ScPb₂TaO₆ in Pmm2, No. 25 by r2SCAN (remark: doubtful: it includes the strain energy of another functional's geometry) -> energy of formation -2.60 eV per atom
Pb3Ge5 in Pmm2 by LAK (remark: doubtful: it includes the strain energy of another functional's geometry) -> energy of formation 0.22 eV per atom
In₃B₅N₈ in P3m1, No. 156 by LDA (remark: doubtful: it includes the strain energy of another functional's geometry) -> energy of formation -0.08 eV per atom
CaLi₂ in I4/mmm, No. 139 by AM05 -> energy of formation 0.00 eV per atom [expt.: CaLi2 (P63/mmc): formation enthalpy -8.1 kJ/mol (by solution calorimetry)]
Ba₂ScNbS₆ in Fm3̄m, No. 225 by MACE-MPA-0 (machine-learned potential) -> energy of formation -1.59 eV per atom
19H-SiC by PBEsol -> energy of formation -0.27 eV per atom [expt.: SiC (β, cubic, F-43m): formation enthalpy -65 kJ/mol (298 K)]
8H-ZnS in P63mc by PBE+D3 (remark: doubtful: it includes the strain energy of another functional's geometry) -> energy of formation -0.92 eV per atom [expt.: ZnS (phase not stated): formation enthalpy -1.051 eV/atom (298 K)]
Ta₅V₃N₈ in Fmm2, No. 42 by r2SCAN -> energy of formation -1.32 eV per atom
TaNb₂P₃ in C2/m, No. 12 by PBEsol -> energy of formation -0.67 eV per atom
LaScB₂Se₆ in R3̄, No. 148 by MACE-MPA-0 (machine-learned potential) -> energy of formation -0.88 eV per atom
ordered Ta₀.₅Nb₀.₅P in Imm2, No. 44 by LAK (remark: doubtful: it includes the strain energy of another functional's geometry) -> energy of formation -0.99 eV per atom
ordered AlAs₀.₈₇₅Sb₀.₁₂₅ in Pmm2, No. 25 by PBEsol -> energy of formation -0.38 eV per atom
K2AgInCl6 in Fm-3m by PBE -> energy of formation -1.36 eV per atom
antifluorite Mg₂Ge by vdW-DF2 -> energy of formation -0.30 eV per atom [expt.: formation enthalpy -115 kJ/mol (CaF2 type (C1), 298 K)]
HfNb₃O₈ in Immm, No. 71 by r2SCAN (remark: doubtful: it includes the strain energy of another functional's geometry) -> energy of formation -3.02 eV per atom
LaFeS₃ in Pm3̄m, No. 221 by PBE -> energy of formation -1.07 eV per atom